DFT results

Compound & Symmetry & Case & Method & Result & experiment \\
\hline
Ti$_3$Co$_4$Cu & #166 & - & r²SCAN & average Co 2p3/2 screening shift -0.18 eV & - \\
Y2Au2In & P4/mbm & - & r2SCAN, from the Fermi surface & mean plasma frequency 3.99 eV & - \\
SrCaFeTaO6 & P21 & (112) surface & r²SCAN & E$_{surf}$ 1.3 J/m2 & - \\
Pd$_5$Ga$_3$ & #55 & - & r²SCAN & atomic volume 15 Å^3/atom & volume 14.35 Å³/atom (diffraction) \\